First-principles data

Ru<sub>7</sub>Co (Fm-3m, #225), (001) biaxial strain, ε = +0.8% | GFN1-xTB (tight binding) | total energy per atom referenced to zero strain 2.585 meV per atom | average in-plane stress (σ<sub>xx</sub> + σ<sub>yy</sub>)/2 (tensile > 0) 2.971 GPa
β-moly disilicide (P6<sub>2</sub>22, #180), (10-10) biaxial strain, ε = +0.8% | PBEsol | volume per atom 13.4 Å3/atom; vs experimental value: unstrained MoSi2 (I4/mmm): volume 13.42 Å³/atom (diffraction)
VSn<sub>3</sub>S<sub>7</sub>Se (P3m1, #156) | r2SCAN (remark: doubtful: it includes the strain energy of another functional's geometry) | formation enthalpy -0.56 eV per atom
C18H8N4O2 (C2/m), at 1 GPa | rVV10 | lowest optical phonon frequency at Γ (imaginary shown as negative) 58.25 1/cm
C<sub>8</sub>H<sub>4</sub>As<sub>2</sub> (P2<sub>1</sub>/c, #14) | LDA | orientationally averaged effective hole mass (harmonic average) 1.565 m₀
Mg<sub>6</sub>Te<sub>5</sub>Se (C2/m, #12) | WC (remark: doubtful) | average electron effective mass 0.21 m₀
Cs<sub>2</sub>Li<sub>4</sub>ReO<sub>6</sub> (P-3m1, #164), lattice fixed to that of Cs<sub>2</sub>Li<sub>4</sub>UO<sub>6</sub> | PBEsol | total magnetic moment per atom 0.08 Bohr magnetons per atom
Ta3TiC2Ge2 (P3m1) | PBEsol+DMFT | largest persistent d-electron local moment in the paramagnet 0.082 μB | largest instantaneous d-electron local moment 1.563 μB | effective mass enhancement 1.037
HfZr<sub>2</sub>Ru<sub>4</sub>Ge<sub>4</sub> (Immm, #71) | r2SCAN | volume per atom 16.4 Å3/atom
Ru<sub>5</sub>NiSi<sub>6</sub> (C2/m, #12) | MACE-MPA-0 (machine-learned potential) | G<sub>H</sub> 82.48 GPa | polycrystalline Young's modulus (Hill) 224.9 GPa | ν<sub>VRH</sub> 0.363 | longitudinal wave speed c<sub>L</sub> in a polycrystal 6.861 km s⁻¹ | polycrystalline transverse sound velocity 3.179 km s⁻¹ | elastic-constant Debye temperature T<sub>D</sub> 460.3 K
Sc<sub>2</sub>CoIn<sub>8</sub> (P4/mmm, #123) | MACE-MPA-0 (machine-learned potential) (remark: without LO-TO splitting) | maximum zone-center phonon frequency (no LO-TO splitting) 189 1/cm
Li<sub>14</sub>Mn<sub>2</sub>O<sub>9</sub> (P-3, #147), (0001) biaxial strain, ε = +1% | HISS | theoretical electronic band gap 4.87 eV
Zr<sub>2</sub>W<sub>2</sub>N<sub>3</sub> (C2/m, #12) | HSE06 | density of states within about 0.2 eV of the Fermi energy 0.188 states/eV per atom
Pt<sub>5</sub>PdCo<sub>6</sub> (Immm, #71), (001) biaxial strain, ε = +1.6% | PBEsol | theoretical electronic band gap 0.00 eV
Pd<sub>6</sub>Au<sub>5</sub>Cd (P2/m, #10) | r2SCAN | G<sub>H</sub> 29.55 GPa | polycrystalline Young's modulus (Hill) 83.37 GPa | ν<sub>VRH</sub> 0.411 | longitudinal wave speed c<sub>L</sub> in a polycrystal 3.644 km s⁻¹ | polycrystalline transverse sound velocity 1.417 km s⁻¹ | elastic-constant Debye temperature T<sub>D</sub> 188.6 K
ordered Zr<sub>2</sub>AgZn<sub>0.75</sub>Hg<sub>0.25</sub> (Immm, #71) | MACE-MPA-0 (machine-learned potential) | formation enthalpy -0.12 eV per atom
NaCl-type indium monoarsenide | HSEsol (remark: doubtful) | C<sub>11</sub> 163.9 GPa
MnPt4Cu3 (Pmmm) | MACE-MPA-0 (machine-learned potential) | G<sub>H</sub> 73.62 GPa | polycrystalline Young's modulus (Hill) 194.8 GPa | ν<sub>VRH</sub> 0.323 | longitudinal wave speed c<sub>L</sub> in a polycrystal 4.315 km s⁻¹ | polycrystalline transverse sound velocity 2.206 km s⁻¹ | elastic-constant Debye temperature T<sub>D</sub> 304.8 K
SrZrN<sub>2</sub> (R-3m, #166) | evGW0@r²SCAN | theoretical electronic band gap 0.84 eV
B2 PdAl, (001) biaxial strain, ε = +0.8% | r2SCAN (remark: doubtful: the k-mesh, or the interpolation on it, may be too coarse) | total energy per atom referenced to zero strain 0.300 meV per atom | average in-plane stress (σ<sub>xx</sub> + σ<sub>yy</sub>)/2 (tensile > 0) 0.648 GPa
AsS (arsenic(II) sulfide) (P6<sub>3</sub>/mmc, #194), pressurized to 4.5 GPa | LDA | density of states within about 0.2 eV of the Fermi energy 0.439 states/eV per atom
Li2CaMgBr6 (R3), on the lattice of Li2CaMgCl6 | PBEsol | theoretical min. direct gap 4.900 eV
HfTaTi<sub>2</sub>O<sub>8</sub> (C2/m, #12) | PET-OMat-S (machine-learned potential) | G<sub>H</sub> 98.63 GPa | polycrystalline Young's modulus (Hill) 254.9 GPa | ν<sub>VRH</sub> 0.292 | longitudinal wave speed c<sub>L</sub> in a polycrystal 6.947 km s⁻¹ | polycrystalline transverse sound velocity 3.763 km s⁻¹ | elastic-constant Debye temperature T<sub>D</sub> 552.5 K
Ag<sub>2</sub>TeCl<sub>6</sub> (R-3, #148), (11-20) biaxial strain, ε = +1% | LC-ωPBE | theoretical min. direct gap 8.147 eV